{"compound": "La2Pt2Al", "space_group": "Immm", "method": "DFT-PBEsol", "V/N [Å³/atom]": 22.3}
{"compound": "Hf4Ta4SiGe3", "space_group": "Amm2", "method": "DFT-PBEsol", "V/N [Å³/atom]": 17.8}
{"compound": "TiNbMoCu", "space_group": "F-43m", "method": "r²SCAN+SOC", "V/N [Å³/atom]": 15.5}
{"compound": "LaOBr (lanthanum oxybromide)", "space_group": "P4/nmm", "system": "at 1 GPa", "method": "DFT-HSE06", "V/N [Å³/atom]": 21.4, "experiment": "LaOBr (P4/nmm) at ambient pressure: volume 21.31 Å³/atom (diffraction)"}
{"compound": "LaY2Si6", "space_group": "R-3m", "method": "DFT-PBEsol", "V/N [Å³/atom]": 19.4}
{"compound": "Ti4C2SbAs", "space_group": "P-6m2", "method": "MS-PBEl", "V/N [Å³/atom]": 14.1}
{"compound": "Bi4Se3O4", "space_group": "Amm2", "system": "-2.4% biaxial strain in the (010) plane", "method": "DFT-PBEsol", "V/N [Å³/atom]": 18.9}
{"compound": "Al2B3P4Sb", "space_group": "R3m", "method": "vdW-DF-cx", "V/N [Å³/atom]": 16.4}